| Compound | Space group | Case | Theory | Volume [Å3/atom] | experiment |
|---|---|---|---|---|---|
| SnIr$_7$ | Fm$\bar{3}$m | - | rMS-RPBEl | 14.6 | - |
| CaSn2S3 | P-3m1 | at 3 GPa | PBEsol+D3(BJ) | 21.9 | - |
| V$_2$TaC$_2$ | R$\bar{3}$m | +1.6% (11$\bar{2}$0) biaxial strain | DFT (r2SCAN) | 11.4 | - |
| PtAu2Fe4 | Cmmm | - | DFT-PBEsol | 13.9 | - |
| Li3MoO3H3 | R3 | - | vdW-DF | 10.6 | - |
| Na$_4$AgCl$_5$ | Immm | - | DFT (r2SCAN) | 21.9 | - |
| LiBeP | P63/mmc | - | DFT-PBEsol | 13.6 | LiBeP (P4/nmm): volume 13.15 Å³/atom (diffraction) |
| C$_5$H$_{12}$Cl$_2$N$_4$OZn | P$\bar{1}$ | external pressure of 1.5 GPa | rVV10 | 9.5 | C5H12Cl2N4OZn (P-1) at ambient pressure: volume 11.14 Å³/atom (100 K, diffraction) |
| rock-salt YN | Fm-3m | - | DFT (LDA) | 14.1 | volume 14.65 Å³/atom (diffraction) |
| Ga$_2$Fe$_2$Ca$_2$C | C2/m | - | DFT-PBEsol | 16.6 | - |
| Sn$_3$Pd$_2$Au$_6$Sb | Pmm2 | - | DFT-PBEsol | 21.7 | - |
| Cu$_4$P$_3$Te$_4$ | P$\bar{1}$ | - | PET-OMAD-S (machine-learned potential) | 21.7 | - |